First-principles data

- GaAlNAs [R3m]: PBEsol cell volume per atom 16.5 A^3/atom
- RuCoAl4 [I4/mmm]: PBE cell volume per atom 16.1 A^3/atom
- ZrGa2 [Cmmm]: PET-OMat-S (machine-learned potential) cell volume per atom 18.1 A^3/atom [measured: volume = 17.69 Å³/atom (diffraction)]
- NaLiZn3Te4 [P-43m]: SevenNet-0 (machine-learned potential) cell volume per atom 28.5 A^3/atom
- AlIn2GaAsP3 [Cm]: PET-OMat-S+D3(BJ) (machine-learned potential) cell volume per atom 23.4 A^3/atom
- Zr2Au [I4/mmm]: PET-OMAD-S (machine-learned potential) cell volume per atom 20.5 A^3/atom [measured: volume = 20.52 Å³/atom (diffraction)]
- Si4GeC3 [P-43m]: rSCAN cell volume per atom 12.7 A^3/atom
- BaPbAlTaO6 [F-43m]: r2SCAN cell volume per atom 12.4 A^3/atom
- WMo2Si6 [C222]: PET-MAD-S 1.6 (machine-learned potential) cell volume per atom 13.3 A^3/atom
- Sr2ZrTiO6 [I4/m]: rigid-ion Morse (force field) cell volume per atom 13.1 A^3/atom
- PdSb2 [Pa-3]: PBEsol cell volume per atom 22.5 A^3/atom [measured: volume = 22.45 Å³/atom (diffraction)]
- rocksalt RbBr: r2SCAN cell volume per atom 41.5 A^3/atom [measured: volume = 40.65 Å³/atom (diffraction)]
- MgCd2Zn3O6 [C2]: MACE-MPA-0 (machine-learned potential) cell volume per atom 13.8 A^3/atom
- rhombohedral Sb2Se3: PBE+D3 cell volume per atom 27.3 A^3/atom [measured: Sb2Se3 (Pnma): volume = 27.09 Å³/atom (diffraction)]
- zinc-blende CdTe [F-43m]: SevenNet-l3i5+D3(BJ) (machine-learned potential) cell volume per atom 34.7 A^3/atom [measured: volume = 34.01 Å³/atom (diffraction)]
- Ga5P3As2 [R3m]: PET-OMAD-S+D3(BJ) (machine-learned potential) cell volume per atom 20.5 A^3/atom